Computed values

lithium ruthenium zinc phosphide (Li3Ru6Zn2P6) (space group No. 139) by PBEsol, at 300 K with vibrations => mean atomic volume at T = 300 K from the PBEsol functional with lattice vibrations 14.63 Å³/atom
Ba2Pd4GaSn (space group Pmm2) by PBEsol, at 300 K with vibrations => mean atomic volume at T = 300 K from the PBEsol functional with lattice vibrations 24.27 Å³/atom
Y2ScC4S (space group Imm2) by PBEsol, at 300 K with vibrations => mean atomic volume at T = 300 K from the PBEsol functional with lattice vibrations 14.61 Å³/atom
bismuth magnesium aluminum oxide (BiMg2AlO6) (space group No. 146) by PBEsol, at 300 K with vibrations => mean atomic volume at T = 300 K from the PBEsol functional with lattice vibrations 10.81 Å³/atom
thallium yttrium copper telluride (Tl2YCuTe3) (space group No. 194) by PBEsol, at 300 K with vibrations => mean atomic volume at T = 300 K from the PBEsol functional with lattice vibrations 30.67 Å³/atom
cesium protactinium selenide (CsPaSe3) (space group No. 221) by PBEsol, at 300 K with vibrations => mean atomic volume at T = 300 K from the PBEsol functional with lattice vibrations 32.84 Å³/atom
potassium terbium oxide (KTbO2) (space group No. 166) by PBEsol, at 300 K with vibrations => mean atomic volume at T = 300 K from the PBEsol functional with lattice vibrations 16.21 Å³/atom
strontium molybdate (SrMoO4) (space group No. 81) by PBEsol, at 300 K with vibrations => mean atomic volume at T = 300 K from the PBEsol functional with lattice vibrations 14.97 Å³/atom [experiment: SrMoO4 (I41/a): volume 14.64 Å³/atom (298 K, diffraction)]
scheelite-type BaWO4 (space group I41/a) by PBEsol, at 300 K with vibrations => mean atomic volume at T = 300 K from the PBEsol functional with lattice vibrations 16.66 Å³/atom
orthorhombic TiNiSi (space group Pnma) by PBEsol, at 300 K with vibrations => mean atomic volume at T = 300 K from the PBEsol functional with lattice vibrations 12.92 Å³/atom [experiment: volume 13.19 Å³/atom (diffraction)]
ilmenite magnesium metastannate by PBEsol, at 300 K with vibrations => mean atomic volume at T = 300 K from the PBEsol functional with lattice vibrations 11.49 Å³/atom
Ba3Be2Si2O9 (space group No. 5) by PBEsol, at 300 K with vibrations => mean atomic volume at T = 300 K from the PBEsol functional with lattice vibrations 14.53 Å³/atom
SnGe4Te5 (space group No. 160) by PBEsol, at 300 K with vibrations => mean atomic volume at T = 300 K from the PBEsol functional with lattice vibrations 27.33 Å³/atom
MgCrO4 (space group Cmcm) by PBEsol, at 300 K with vibrations => mean atomic volume at T = 300 K from the PBEsol functional with lattice vibrations 12.32 Å³/atom [experiment: volume 11.78 Å³/atom (diffraction)]